Computed values

Formula	Space group	System	measured	Theory	Remark	Result
HgZnSSe	#156	(11-20) surface plane, slab thickness = 4.0 Å	-	PBE	doubtful: it includes the strain energy of another functional's geometry	surface energy σ 0.15 J/m^2
CoCuAl	F-43m	(110) surface, 9.7 Å film	-	WC	doubtful: the run may have ended in a false, metastable or unconverged electronic or spin state	degree of spin polarisation around E_F -42.52 %
Li2HfF6	P-31m	-	-	PBEsol	-	computed VBM–CBM gap 7.64 eV
HfTi2SnO8	#44	-	-	PBE	-	electron effective mass m* 0.77 m_0
Pt3PdGe2Si2	Pm	-	-	PBEsol	-	unit-cell parameter a 5.727 Å; unit cell dimension b 3.585 Å; cell parameter along the c axis 6.029 Å
Rh2Bi	Fm-3m	neutral Bi vacancy, 24-atom cell	-	r2SCAN	-	density of states within about 0.4 eV of the Fermi energy 0.718 states/eV per atom
Ti3ZrO8	#111	-	-	PBEsol	-	formation enthalpy -3.17 eV per atom
Sc4AlN5	#71	(010) surface plane, slab thickness = 4.4 Å	-	HSEsol	-	conduction band minimum below the vacuum level 2.28 eV
HfNbCN	#156	-	-	MS2	-	density of states within about 0.4 eV of the Fermi energy 0.193 states/eV per atom
Sn4S7Se	#1	neutral S vacancy (site 3 of 7), 24-site supercell	-	r2SCAN+D3(BJ)	-	mean radial displacement of the defect's first coordination shell (positive outward) 0.014 Å; greatest distance moved by any host atom 0.662 Å
SnTe2	#141	neutral Cu interstitial, 24-atom simulation cell, Sn-rich chemical potentials	-	r2SCAN	-	defect formation energy -0.22 eV
Na2Mn2CS	#99	neutral C antisite on the S site, 24-site supercell	-	PBEsol	-	density of states within about 0.4 eV of the Fermi energy 0.630 states/eV per atom; degree of spin polarisation around E_F -20.51 %; net μ_spin per cell 10.01 μ_B; highest spin magnetic moment among all atomic sites 1.339 μ_B
FeTeO4F	#15	-	-	PBEsol	not the ground state; doubtful	unit cell dimension b 7.569 Å
chalcopyrite ZnGeAs2	I-42d	neutral Ge vacancy, 32-atom cell	-	PBEsol	-	mean radial displacement of the defect's first coordination shell (positive outward) -0.333 Å; greatest distance moved by any host atom 0.333 Å
WMoSe4	#12	freestanding sheet, 1-layer	-	r2SCAN+D3(BJ)	-	cleaving energy 0.45 J/m^2
RbPb2AsBr2	#187	(11-20) surface plane, slab thickness = 6.4 Å	-	HSEsol	-	valence band maximum below the vacuum level 4.88 eV
Ru2IrCo	#139	(100) surface plane, slab thickness = 3.7 Å	-	PBE	-	electron work function 5.00 eV
NbAs2	#12	(100) surface plane, slab thickness = 12.1 Å	-	LDA	-	density of states within about 0.2 eV of the Fermi energy 0.467 states/eV per atom
In3Ga2P3Sb2	Cm	neutral In-on-Ga antisite (site 1 of 2), 30-atom cell, from the pure elements	-	rSCAN	doubtful: it includes the strain energy of another functional's geometry	defect formation energy -0.23 eV
Ge4SSe3	Pmc21	-	GeS0.25Se0.75 (alloy, Pnma): band gap 1.27 eV (nanostructure, diffuse reflectance)	optB88-vdW	-	computed VBM–CBM gap 0.84 eV
SnGe3	#115	neutral Ge antisite on the Sn site, 32-atom simulation cell, Sn-rich chemical potentials	-	PBEsol	doubtful: it includes the strain energy of another functional's geometry	defect formation energy -0.04 eV
TiMoAg2Al4	#123	W atom occupying a Mo lattice site, 1/4 substitution	-	PBEsol	-	unit-cell parameter a 4.442 Å; cell parameter along the c axis 6.311 Å; ⟨d⟩ from the doped site to its 8 NNs 2.675 Å; change in average atomic volume 0.214 %
ScNbO4	#119	-	-	r2SCAN	-	unit-cell parameter a 3.937 Å; cell parameter along the c axis 10.22 Å; crystal density 4.230 g/cc; mean distance to the closest neighbouring atom 1.992 Å; Nb–neighbour distance averaged over the 6 closest atoms 1.986 Å
BN	#187	freestanding sheet, layer count 4	BN (cubic, F-43m): electron affinity -0.3 eV	HSE06	doubtful	conduction band minimum below the vacuum level 0.93 eV